| compound | symmetry | case | functional | remark | maximum zone-center phonon frequency (no LO-TO splitting) [cm^-1] | observed |
|---|---|---|---|---|---|---|
| epsilon-titanium dihydride | - | +1% biaxial strain in (110), no Poisson relaxation | PET-OMat-S (machine-learned potential) | without LO-TO splitting | 1262 | - |
| ordered Al0.75In0.25 | I4/mmm | under biaxial strain of -1% in the (001) plane | DFT (LDA) | doubtful: the k-mesh, or the interpolation on it, may be too coarse; without LO-TO splitting | 250 | - |
| Nb2Si3C5 | R3m | - | MACE-MPA-0 (machine-learned potential) | without LO-TO splitting | 772 | - |
| LiSrGaP2 | I-4m2 | -1% [110] uniaxial strain | SevenNet-l3i5 (machine-learned potential) | without LO-TO splitting | 420 | - |
| CsNbO3 (caesium niobate) | Amm2 | - | MACE-MPA-0+D3(BJ) (machine-learned potential) | without LO-TO splitting | 826 | - |
| KHV2O6 | R3 | - | PET-MAD-S 1.6+D3(BJ) (machine-learned potential) | without LO-TO splitting | 1263 | - |
| orthorhombic tridymite (silicon dioxide) | C2221 | - | DFT-PBE | without LO-TO splitting | 1215 | SiO2 (rutile (stishovite), P42/mnm): highest zone-centre phonon 967 cm⁻¹ (Raman scattering) |
| WMoSTe3 | P3m1 | +2% [1-100] uniaxial strain | rVV10 | without LO-TO splitting | 356 | - |
| Ti2WNiSi4 | Pm | - | MACE-MPA-0 (machine-learned potential) | without LO-TO splitting | 422 | - |
| SiGe | P63/mmc | +2.4% uniaxial strain along [11-20], other dimensions held | GFN1-xTB (tight binding) | without LO-TO splitting | 376 | Si0.5Ge0.5 (diamond-type random alloy, Fd-3m): highest zone-centre phonon 490 cm⁻¹ (film, 300 K, Raman scattering) |
| CsBa2AsCl2 | P-6m2 | +0.75% [11-20] uniaxial strain | MACE-MPA-0 (machine-learned potential) | without LO-TO splitting | 153 | - |
| InGaSSe | P-6m2 | -3% uniaxial strain along [0001] | PBE+D3(BJ) | without LO-TO splitting | 317 | - |
| V3Cr | Fm-3m | - | SevenNet-0 (machine-learned potential) | without LO-TO splitting | 125 | - |
| AuInS2 | C2/m | - | MACE-MPA-0 (machine-learned potential) | without LO-TO splitting | 227 | - |
| B1 indium(III) nitride | - | - | PET-OMAD-S (machine-learned potential) | without LO-TO splitting | 296 | InN (F-43m): highest zone-centre phonon 457 cm⁻¹ (film, Raman scattering) |
| WMoS2Se2 | P-6m2 | -2% [1-100] uniaxial strain | GFN1-xTB (tight binding) | without LO-TO splitting | 442 | - |
| CuSnSb2 | R3m | - | DFT-PBEsol | without LO-TO splitting | 211 | - |
| CaH2 (calcium hydride) | Fm-3m | under 4.5 GPa pressure | PET-OMat-S+D3(BJ) (machine-learned potential) | without LO-TO splitting | 1058 | - |
| GaTaO4 (gallium tantalate) | I41/amd | at the lattice parameters of AlTaO4 | DFT-PBEsol | without LO-TO splitting | 987 | - |
| zinc-blende GaSb | F-43m | -0.8% uniaxial strain along [001] | PET-OMat-S (machine-learned potential) | without LO-TO splitting | 212 | unstrained GaSb (zinc blende, F-43m): highest zone-centre phonon 225.6 cm⁻¹ (Raman scattering) |
| AuCuSn2 | P-3m1 | - | PET-OMAD-S (machine-learned potential) | without LO-TO splitting | 209 | - |
| SnSi9 | I-4 | on the lattice of GeSi9 | DFT-PBEsol | without LO-TO splitting | 523 | - |
| NaAuCl2 | P3m1 | - | MACE-MPA-0 (machine-learned potential) | without LO-TO splitting | 229 | - |
| 3C-SiC | F-43m | -1.2% uniaxial strain along [001] | GFN1-xTB (tight binding) | without LO-TO splitting | 693 | unstrained SiC (3C (zinc blende), F-43m): highest zone-centre phonon 797.5 cm⁻¹ (292 K, FTIR reflectance) |
| ordered AlSb0.75As0.25 | Amm2 | - | PET-OMAD-S (machine-learned potential) | without LO-TO splitting | 348 | - |
| LaSr4 | R-3m | - | PET-OMAD-S (machine-learned potential) | without LO-TO splitting | 95 | - |
| Sr2ZrPbO6 | P4/mmm | - | MACE-MPA-0 (machine-learned potential) | without LO-TO splitting | 701 | - |
| gamma′-Fe4C | Pm-3m | - | DFT-PBE | without LO-TO splitting | 662 | - |
| Li3In | I4/mmm | on the lattice of Li3Al | DFT-PBEsol | without LO-TO splitting | 393 | - |
| Sr2RuSnO6 | P4/mmm | - | MACE-MPA-0 (machine-learned potential) | without LO-TO splitting | 724 | - |
| rock-salt aluminum nitride | - | - | PET-OMAD-S (machine-learned potential) | without LO-TO splitting | 452 | AlN (F-43m): highest zone-centre phonon 646 cm⁻¹ (film, infrared spectroscopic ellipsometry) |
| CuZn3O4 | Pm | - | MACE-MPA-0 (machine-learned potential) | without LO-TO splitting | 496 | - |